According to WC, trigonal Hg<sub>3</sub>S<sub>2</sub>Se in No. 164 (lattice parameters set to Pb<sub>3</sub>S<sub>2</sub>Se values) has a density of states N(E) averaged over approximately E<sub>F</sub> ± 0.2 eV of 0.556 states/eV per atom.

At the WC level, cubic perovskite FeLaO<sub>3</sub> (under 4 GPa pressure) shows a density of states N(E) averaged over approximately E<sub>F</sub> ± 0.2 eV of 0.490 states/eV per atom and a spin polarisation in the vicinity of the Fermi level of -63.35 %.

According to rVV10, rhombohedral InGaNAs in No. 160 has a density of states N(E) averaged over approximately E<sub>F</sub> ± 0.2 eV of 0.242 states/eV per atom and a Fermi velocity averaged over the Fermi surface of 8.442 10⁵ m/s.

According to r2SCAN, monoclinic Pb<sub>3</sub>Ge in No. 12 (lattice parameters set to Sn<sub>3</sub>Ge values) has a density of states N(E) averaged over approximately E<sub>F</sub> ± 0.2 eV of 0.503 states/eV per atom.

At the PBEsol level, rhombohedral PtNi in No. 166 shows a density of states N(E) averaged over approximately E<sub>F</sub> ± 0.2 eV of 1.464 states/eV per atom, a Fermi velocity averaged over the Fermi surface of 3.358 10⁵ m/s, a spin polarisation in the vicinity of the Fermi level of -65.01 % and a highest spin magnetic moment among all atomic sites of 0.819 μ_B. When Ni0.5Pt0.5 (alloy, Fm-3m) is measured, the ordered moment is 0.28 μB (for Ni, magnetic diffuse neutron scattering).

According to PBE+D4, CaIn2Si2 in P4mm (+0.5% uniaxial strain along [001]) has a density of states N(E) averaged over approximately E<sub>F</sub> ± 0.2 eV of 0.168 states/eV per atom, a strain energy of 0.102 meV atom⁻¹ and a σ (uniaxial, tension positive) of 0.281 GPa.

At the r2SCAN level, CsAgF3 in I4/mcm (-3.6% biaxial strain in the (100) plane) shows a density of states N(E) averaged over approximately E<sub>F</sub> ± 0.2 eV of 0.202 states/eV per atom, a strain energy of 15.43 meV atom⁻¹ and an average in-plane stress (σ<sub>xx</sub> + σ<sub>yy</sub>)/2 (tensile > 0) of -3.857 GPa.

At the r2SCAN level, delta-SnAu in No. 194 shows a density of states N(E) averaged over approximately E<sub>F</sub> ± 0.2 eV of 0.307 states/eV per atom and a Fermi velocity averaged over the Fermi surface of 11.86 10⁵ m/s.

According to PBE, orthorhombic LaRbSi<sub>4</sub> in No. 47 has a density of states N(E) averaged over approximately E<sub>F</sub> ± 0.2 eV of 0.305 states/eV per atom.

At the r²SCAN+D3(BJ) level, SnSbBr in P3m1 (remark: doubtful) shows a density of states N(E) averaged over approximately E<sub>F</sub> ± 0.2 eV of 0.172 states/eV per atom.

At the PBEsol level, monoclinic CuNi<sub>2</sub>Co in No. 12 (under biaxial strain of -1% in the (001) plane) shows a density of states N(E) averaged over approximately E<sub>F</sub> ± 0.2 eV of 1.057 states/eV per atom, a Fermi velocity averaged over the Fermi surface of 2.595 10⁵ m/s, a spin polarisation in the vicinity of the Fermi level of -67.61 %, a highest spin magnetic moment among all atomic sites of 1.652 μ_B, a strain energy of 2.367 meV atom⁻¹ and an average in-plane stress (σ<sub>xx</sub> + σ<sub>yy</sub>)/2 (tensile > 0) of -3.540 GPa.

According to LAK, orthorhombic PtTiSiGe in No. 26 (under biaxial strain of +4.5% in the (001) plane) has a density of states N(E) averaged over approximately E<sub>F</sub> ± 0.2 eV of 0.527 states/eV per atom, a strain energy of 34.04 meV atom⁻¹ and an average in-plane stress (σ<sub>xx</sub> + σ<sub>yy</sub>)/2 (tensile > 0) of 6.950 GPa.

At the PBEsol level, cubic Pd in No. 225 shows a density of states N(E) averaged over approximately E<sub>F</sub> ± 0.2 eV of 2.141 states/eV per atom and a Fermi velocity averaged over the Fermi surface of 2.955 10⁵ m/s.

According to PBEsol, trigonal TiZrBa<sub>2</sub>Se<sub>6</sub> in No. 164 (under 4.5 GPa pressure) has a density of states N(E) averaged over approximately E<sub>F</sub> ± 0.2 eV of 0.326 states/eV per atom.

At the SCAN level, monoclinic CuW<sub>3</sub> in No. 10 (lattice parameters set to W<sub>3</sub>Ag values) shows a density of states N(E) averaged over approximately E<sub>F</sub> ± 0.2 eV of 0.695 states/eV per atom.

According to PBEsol, TiZrC2 in P4/nmm (remark: doubtful) has a density of states N(E) averaged over approximately E<sub>F</sub> ± 0.2 eV of 0.150 states/eV per atom.

According to r2SCAN, NbRu in P4/mmm (+1% uniaxial strain along [110], other dimensions held) has a density of states N(E) averaged over approximately E<sub>F</sub> ± 0.2 eV of 1.079 states/eV per atom and a Fermi velocity averaged over the Fermi surface of 4.891 10⁵ m/s.

According to PBEsol, a two-dimensional (2D) nanosheet of ordered W<sub>0.25</sub>Mo<sub>0.75</sub>Se<sub>3</sub> has a density of states N(E) averaged over approximately E<sub>F</sub> ± 0.2 eV of 0.410 states/eV per atom.

At the WC level, monoclinic Sn<sub>4</sub>CuAuNi<sub>2</sub> in No. 10 shows a density of states N(E) averaged over approximately E<sub>F</sub> ± 0.2 eV of 0.440 states/eV per atom.

According to LDA, orthorhombic GaCsOSe in No. 25 (under 1 GPa pressure) has a density of states N(E) averaged over approximately E<sub>F</sub> ± 0.2 eV of 0.236 states/eV per atom and a Fermi velocity averaged over the Fermi surface of 3.500 10⁵ m/s.

According to PBEsol, monoclinic PbSnSi in No. 8 (lattice parameters set to SnGeSi values) (remark: doubtful) has a density of states N(E) averaged over approximately E<sub>F</sub> ± 0.2 eV of 0.066 states/eV per atom.

According to LDA, Cr3Fe3Ir2 in P-6m2 has a density of states N(E) averaged over approximately E<sub>F</sub> ± 0.2 eV of 1.000 states/eV per atom.

According to r2SCAN, hexagonal ordered Hf<sub>0.5</sub>Zr<sub>0.5</sub> in No. 187 (under biaxial strain of +3% in the (0001) plane, other dimensions fixed) has a density of states N(E) averaged over approximately E<sub>F</sub> ± 0.2 eV of 0.765 states/eV per atom, a strain energy of 29.25 meV atom⁻¹ and an average in-plane stress (σ<sub>xx</sub> + σ<sub>yy</sub>)/2 (tensile > 0) of 6.536 GPa.

According to LDA, orthorhombic In<sub>2</sub>Ni<sub>3</sub>Ag<sub>3</sub>Sb<sub>2</sub> in No. 25 has a density of states N(E) averaged over approximately E<sub>F</sub> ± 0.2 eV of 0.393 states/eV per atom.

According to PBEsol, tetragonal VZrCN in No. 123 (remark: doubtful) has a density of states N(E) averaged over approximately E<sub>F</sub> ± 0.2 eV of 0.627 states/eV per atom, a Fermi velocity averaged over the Fermi surface of 4.317 10⁵ m/s, a G<sub>VRH</sub> of 174.2 GPa, a Hill Young's modulus E<sub>H</sub> of 428.8 GPa, a single-crystal elastic constant C11 of 442.4 GPa and a single-crystal elastic constant C12 of 193.8 GPa.

At the r2SCAN level, rhombohedral In<sub>4</sub>PAsSb<sub>2</sub> in No. 160 (remark: doubtful) shows a density of states N(E) averaged over approximately E<sub>F</sub> ± 0.2 eV of 0.029 states/eV per atom.

At the rSCAN level, monoclinic ordered NiSn<sub>0.75</sub>Si<sub>0.25</sub> in No. 6 (under biaxial strain of -1.5% in the (010) plane) shows a density of states N(E) averaged over approximately E<sub>F</sub> ± 0.2 eV of 0.295 states/eV per atom.

At the revPBE level, hexagonal Co<sub>2</sub>Ru<sub>4</sub>WMo in No. 187 (under biaxial strain of +2% in the (0001) plane, other dimensions fixed) shows a density of states N(E) averaged over approximately E<sub>F</sub> ± 0.2 eV of 1.178 states/eV per atom, a spin polarisation in the vicinity of the Fermi level of -3.80 % and a highest spin magnetic moment among all atomic sites of 1.517 μ_B.

According to PBEsol, Pb2ZrNbO6 in R3m has a density of states N(E) averaged over approximately E<sub>F</sub> ± 0.2 eV of 0.391 states/eV per atom.

According to rVV10, GeSb2S4 in R-3m (-0.5% biaxial strain in the (0001) plane) has a density of states N(E) averaged over approximately E<sub>F</sub> ± 0.2 eV of 0.416 states/eV per atom, a strain energy of 0.422 meV atom⁻¹ and an average in-plane stress (σ<sub>xx</sub> + σ<sub>yy</sub>)/2 (tensile > 0) of -0.572 GPa.

At the LDA level, monoclinic Ni<sub>3</sub>PtSi<sub>4</sub> in No. 6 shows a density of states N(E) averaged over approximately E<sub>F</sub> ± 0.2 eV of 0.288 states/eV per atom.

At the LDA (VWN) level, rutile VO<sub>2</sub> in No. 136 shows a density of states N(E) averaged over approximately E<sub>F</sub> ± 0.2 eV of 0.598 states/eV per atom, a spin polarisation in the vicinity of the Fermi level of 68.86 % and a highest spin magnetic moment among all atomic sites of 0.860 μ_B.